Computed values

When In2YAlN4 (P3m1) (+2.25% biaxial strain in the (0001) plane, other dimensions held) is calculated with mBJ, the calculated band gap is 1.58 eV.

We ran DFT (PBE) on Ta2NbPO10 (Pmm2) and found that its calculated band gap is 0.52 eV.

We ran DFT (PBE) on NiSi2 (Fm-3m) (-1.2% uniaxial strain along [001]) and found that its calculated band gap is 0.00 eV.

We ran PW91 on ordered Ta0.5Nb0.5C (P-6m2) (-2.4% biaxial strain in the (0001) plane) and found that its calculated band gap is 0.00 eV.

We ran SCAN on HfZr2TiO8 (C222) and found that its calculated band gap is 3.44 eV.

We ran r2SCAN meta-GGA on CdBeSeTe (P3m1) and found that its calculated band gap is 0.91 eV.

When ordered Hf0.75Zr0.25Se2 (Pmm2) is calculated with HSE06@PBE, the calculated band gap is 1.00 eV.

When W4S3Se5 (P3m1) (+1.5% uniaxial strain along [0001]) is calculated with HSE06@PBE, the calculated band gap is 1.24 eV.

We ran HSE06 hybrid DFT on 2H-Si0.5Ge0.5 and found that its calculated band gap is 1.00 eV. When Si0.5Ge0.5 (alloy, amorphous) is measured, the optical gap is 1.45 eV (film, hydrogenated a-Si,Ge:H, about 50 at.% Ge, glow discharge, Tauc plot).

We ran PBEsol0 on ferroelectric orthorhombic zirconia and found that its calculated band gap is 6.24 eV. When ZrO2 (P21/c) is measured, the band gap is 5.5 eV.

When CaSnO2S (P4/mmm) is calculated with r2SCAN meta-GGA, the calculated band gap is 0.00 eV.

We ran HSE06@PBE on thortveitite-type cadmium pyroarsenate and found that its calculated band gap is 3.21 eV.